Calculated properties

MoCrN2 (Pmma, #51) was studied in MACE-MPA-0 (machine-learned potential) (remark: doubtful: the cells may differ in a second way, such as a distortion that only some of them made, so their differences needn't come from the stated change), where its atomic volume equals 9 Å³ per atom.

lonsdaleite-type Sn was studied in PBE (remark: doubtful), where its electronic DOS in a window of about ±0.2 eV centered on the Fermi energy equals 0.043 states/eV per atom.

Within PBE, ordered Sc0.5Al0.5N (R-3m, #166) (-1% biaxial strain in the (0001) plane) is found to have a computed minimum direct band gap of 1.408 eV.

Hg2SSe (P3m1) (-1.2% biaxial strain in the (0001) plane) was studied in PBEsol, where its atomic volume equals 27 Å³ per atom.

MoP (P-6m2) (-3% biaxial strain in the (0001) plane) was studied in PBEsol, where its atomic volume equals 14 Å³ per atom. As measured, unstrained MoP (P-6m2) has a volume of 14.35 Å³/atom (diffraction).

In3P2As (P3m1, #156) (+1% biaxial strain in the (0001) plane) was studied in LDA, where its E_strained − E_unstrained equals 1.972 meV per atom and its average in-plane stress (tensile positive) equals 1.381 GPa.

TlO4Cl (F-43m, #216) was studied in HSE06@PBE, where its computed bandgap equals 6.2 eV.

Within PBE+D3(BJ), Mo4SSe5Te2 (Pm) (-1.5% uniaxial strain along [010]) is found to have a conduction-band effective mass of 0.54 m₀.

Within HSE06@PBE, high-temperature clinoenstatite (MgSiO3) (C2/c) is found to have a computed bandgap of 6.7 eV. Measurements on MgSiO3 (enstatite, Pbca) find a band gap of 8.8 eV (300 K, normal-incidence specular reflectance).

Within LDA, TiMoN (I-4m2) is found to have an atomic volume of 11 Å³ per atom.

LaZn5 (P6/mmm) was studied in PBE (remark: doubtful), where its electronic DOS in a window of about ±0.2 eV centered on the Fermi energy equals 0.418 states/eV per atom.

CaHfTa2O8 (P2) was studied in PBE, where its mean distance between the calcium site and the 6 closest atoms equals 2.333 Å.

Within PBE, TiV2NbO8 (C2/m) is found to have an atomic volume of 11 Å³ per atom.

Within MACE-MPA-0 (machine-learned potential), ordered Sn0.5Ge0.5 (F-43m, #216) (at 4 GPa) is found to have an atomic volume of 27 Å³ per atom.

Within PBEsol, a 2D sheet of GaS (remark: doubtful) is found to have a hole effective mass (harmonic mean over directions) of 3.201 m₀.

Nb4CN3 (Pmm2, #25) (at 6 GPa) was studied in PBE, where its a-axis lattice constant equals 2.966 Å, its cell length b equals 5.708 Å, its length of lattice vector c equals 5.127 Å, its ρ equals 8.144 g/cm³, its mean nearest-neighbor separation equals 2.219 Å and its min. Nb–1NN distance equals 2.213 Å.